rhombohedral GeSi2C2 (R3m, No. 160) | PBE | density of states within about 0.2 eV of the Fermi energy: 0.190 states/eV per atom
CoNi3Ge2Si2 (Pm), +4.5% biaxial strain in the (001) plane, other dimensions held | PBE+rVV10L | density of states within about 0.2 eV of the Fermi energy: 0.332 states/eV per atom
cubic Mg3As2 (Pn-3m, No. 224), fixed Mg3P2 cell | HSE06@PBE | theoretical band gap: 1.52 eV [lab value: unstrained Mg3As2 (cubic, Ia-3): band gap 2.6 eV]
tetragonal Bi2Mn2Ba (I4/mmm, No. 139), fixed BaMn2Sb2 cell | PBEsol | maximum local spin moment: 3.557 Bohr magnetons [lab value: unstrained Bi2Mn2Ba (ThCr2Si2-type, I4/mmm): ordered moment 3.83 μB (single crystal, for Mn, 4 K, single-crystal neutron diffraction)]
GaCuTe2, ultrathin sheet | PBEsol | density of states within about 0.2 eV of the Fermi energy: 0.613 states/eV per atom
Y2Al5BN8 (P3m1) | PBE | volume per atom: 11.8 Å³ per atom
rhombohedral KCsClI (R3m, No. 160) | PBE | static relative permittivity: 6.3
cubic TiCaO3 | PW91 | volume per atom: 11.7 Å³ per atom [lab value: TiCaO3 (Pnma): volume 11.17 Å³/atom (diffraction)]